DFT results

With DFT-PBEsol, we obtain for Ta4Fe2NiPdSn4 [I-4, no. 82] a conduction-band effective mass of 0.82 m0.

Calculations on MgGe2 [I4/mmm] with PET-MAD-S 1.6 (machine-learned potential) yield a formation energy from the elements of 0.16 eV atom⁻¹.

Calculations on ordered GaSe0.5S0.5 [Cm, no. 8] (-3% uniaxial strain parallel to [100]) with DSH (remark: doubtful: the step to a band edge, which was taken from another method's bands, may not hold here) yield a calculated minimum direct band gap of 3.003 eV.

With DFT (LDA), we obtain for Na2CdBr4 [Cmmm, no. 65] (uniaxial [001] strain of -2.25%, laterally clamped) (remark: doubtful) a hole effective mass (harmonic mean over directions) of 1.525 m0.

Calculations on triniobium aluminide [P4/mmm, no. 123] (+3% [110]/[001] shear strain) with PET-OMat-S (machine-learned potential) yield an energy relative to the unstrained structure of 2.518 meV atom⁻¹ and a shearing stress (τ) of 1.558 GPa.

With DFT-HSE06, we obtain for Au2SnBi [P3m1, no. 156] a calculated band gap Eg of 0.00 eV.

Calculations on magnesium orthosilicate [I4/mmm, no. 139] with RPA@r2SCAN (remark: doubtful: it includes the strain energy of another functional's geometry) yield a formation energy from the elements of -2.77 eV atom⁻¹. When Mg2SiO4 (Pnma) is measured, the formation enthalpy is -2174 kJ/mol, or -3.2189 eV/atom (298 K).

With DFT-r2SCAN, we obtain for Nd2Ni4AlSi3 [P-4m2, no. 115] a near-Fermi-level density of states (DOS, window half-width ≈ 0.2 eV) of 0.667 states/eV per atom, a spin polarisation near the Fermi level of 11.18 % and a highest spin moment of any atom of 2.764 Bohr magnetons.

Calculations on Zr3Bi2As [Cmcm, no. 63] (with the lattice vectors of Zr3Bi2Sb) with PET-OMAD-S (machine-learned potential) yield a G_VRH of 47.51 GPa, a VRH-averaged elastic modulus E of 118.1 GPa, a ν (Hill average) of 0.243, a polycrystalline longitudinal elastic wave velocity vl of 3.970 km s⁻¹, an aggregate shear-wave velocity VS of 2.313 km s⁻¹ and a θD^el of 265.2 K.

Calculations on HgInSbSe [R3m, no. 160] (with the lattice vectors of CdInSbSe) with SevenNet-l3i5 (machine-learned potential) yield a G_VRH of 12.77 GPa, a VRH-averaged elastic modulus E of 34.73 GPa, an elastic stiffness constant C11 of 59.85 GPa, an elastic stiffness constant C12 of 33.71 GPa, an elastic stiffness constant C13 of 29.25 GPa and an elastic stiffness constant C33 of 67.43 GPa.

Calculations on ordered LiSn0.5Ge0.5O2 [Cm, no. 8] with DFT-PBEsol yield a mean radius of the first coordination shell around the oxygen site of 1.992 angstrom.

Calculations on LaFe2Ge [P63/mmc, no. 194] with DFT-PBEsol yield a calculated band gap Eg of 0.00 eV.

Calculations on CaZnC2O6 [R-3, no. 148] with evGW0@r2SCAN yield a calculated band gap Eg of 7.69 eV.

Calculations on monoclinic niobium ditelluride [C2/m, no. 12] (+0.75% uniaxial strain parallel to [010]) with DFT-PBEsol yield a V/N of 25.4 Å^3/atom. In the lab, unstrained NbTe2 (C2/m) shows a volume of 26.20 Å³/atom (diffraction).

Calculations on CrGa2Sb2 [Ibam, no. 72] with PBEsol+DMFT yield a largest long-lived d-shell local moment in the paramagnetic state of 2.189 Bohr magnetons and a largest equal-time local magnetic moment of any d shell of 2.780 Bohr magnetons.

With DFT-r2SCAN, we obtain for W2Ir3Co3 [Pm] a near-Fermi-level density of states (DOS, window half-width ≈ 0.2 eV) of 0.415 states/eV per atom, a spin polarisation near the Fermi level of 10.24 % and a highest spin moment of any atom of 1.364 Bohr magnetons.

With DFT-PBEsol, we obtain for BaPtSi3 [I4mm, no. 107] ((001) biaxial strain, ε = -4.5%) a softest optical mode frequency at q = 0 (negative if unstable) of 123.6 cm^-1.

With PET-OMat-S (machine-learned potential), we obtain for Nb3Cr3Ge2 [R32, no. 155] a softest optical mode frequency at q = 0 (negative if unstable) of 126.9 cm^-1.

With MACE-MPA-0 (machine-learned potential), we obtain for PdAg6Au2In3 [P3m1, no. 156] an elastic stiffness constant C11 of 116.3 GPa, an elastic stiffness constant C12 of 72.24 GPa, an elastic stiffness constant C13 of 51.32 GPa, an elastic stiffness constant C33 of 119.4 GPa and an elastic stiffness constant C44 of 8.52 GPa.

With DFT-PBEsol, we obtain for MnCoSi [I4mm, no. 107] a polycrystalline longitudinal elastic wave velocity vl of 7.095 km s⁻¹, an aggregate shear-wave velocity VS of 3.756 km s⁻¹ and a θD^el of 568.2 K.

Calculations on BeMg3TeS3 [Amm2] with HSE06+BSE yield a median energy of optical excitations of 5.822 eV.

Calculations on CuAg5Sn2 [Pm, no. 6] with DFT (LDA) (remark: doubtful: it includes the strain energy of another functional's geometry) yield a formation energy from the elements of 0.04 eV atom⁻¹.

With DFT-r2SCAN, we obtain for CdCoAl4O8 [F-43m, no. 216] a magnetization M of 0.21 μB/atom.

Calculations on indium(III) arsenate [C2221, no. 20] with DFT-r2SCAN (remark: doubtful) yield a hole effective mass (harmonic mean over directions) of 4.909 m0.

With DFT-HSE06, we obtain for NbNi2CoAl2 [Pmma, no. 51] a formation energy from the elements of -0.38 eV atom⁻¹.

With DFT-PBEsol, we obtain for NbMnC [P-62m] (on the lattice of HfMnC) a calculated band gap Eg of 0.00 eV.

Calculations on Ni2Pd2Au3In2 [P-1, no. 2] (P-1 site ordering, fraction of unlike pairs = 43%) with MACE-MPA-0 (machine-learned potential) yield a formation energy from the elements of -0.19 eV atom⁻¹.

Calculations on CaCuFeGe2 [I-4m2, no. 119] with vdW-DF-cx (remark: not the ground state) yield a near-Fermi-level density of states (DOS, window half-width ≈ 0.2 eV) of 0.708 states/eV per atom, a spin polarisation near the Fermi level of -30.11 % and a highest spin moment of any atom of 1.955 Bohr magnetons.

Calculations on Co8Pt [I4/mmm, no. 139] with MACE-MPA-0 (machine-learned potential) yield a G_VRH of 110.8 GPa, a VRH-averaged elastic modulus E of 282.4 GPa, an elastic stiffness constant C11 of 378.6 GPa, an elastic stiffness constant C12 of 93.95 GPa, an elastic stiffness constant C13 of 157.8 GPa and an elastic stiffness constant C33 of 306.6 GPa.

Calculations on Co3Pd [Pmmn, no. 59] with DFT-PBEsol yield a near-Fermi-level density of states (DOS, window half-width ≈ 0.2 eV) of 0.717 states/eV per atom, a spin polarisation near the Fermi level of -57.04 % and a highest spin moment of any atom of 1.794 Bohr magnetons.

With DFT-PBEsol, we obtain for CdBr3 [C2, no. 5] an incompressibility of 4 GPa.

With DFT-r2SCAN, we obtain for Ca2OPo [P4/nmm, no. 129] a V/N of 24.0 Å^3/atom.